Computed values

ordered Sn₀.₅Ge₀.₅Se (space group P4mm); r²SCAN+rVV10; average volume per atom: 26.0 Å³ per atom
Na2MgSn (space group P63/mmc); DFT-PBEsol; average volume per atom: 27.2 Å³ per atom; vs experiment: volume = 27.85 Å³/atom (293 K, diffraction)
intermetallic Ir₂Co₅Ni (space group C2/m), +0.8% uniaxial strain parallel to [100]; MACE-MPA-0 (machine-learned potential); average volume per atom: 12.1 Å³ per atom
Li₂TaNbO₆ (lithium tantalum niobium oxide) (space group R3), under 2.5 GPa pressure; PET-OMat-S (machine-learned potential); average volume per atom: 11.2 Å³ per atom
Al₂InGaO₆ (aluminum indium gallium oxide) (space group R3), -1% (0001) biaxial strain; SevenNet-0 (machine-learned potential); average volume per atom: 9.9 Å³ per atom
intermetallic TiAgAl₂ (space group P4/mmm), under 1.5 GPa pressure; SevenNet-0 (machine-learned potential); average volume per atom: 16.3 Å³ per atom
DyHf2Zr (space group Pmm2); DFT-PBEsol; average volume per atom: 23.1 Å³ per atom
ZrWC₂ (zirconium tungsten carbide) (space group R-3m); PET-MAD-S 1.6 (machine-learned potential); average volume per atom: 11.5 Å³ per atom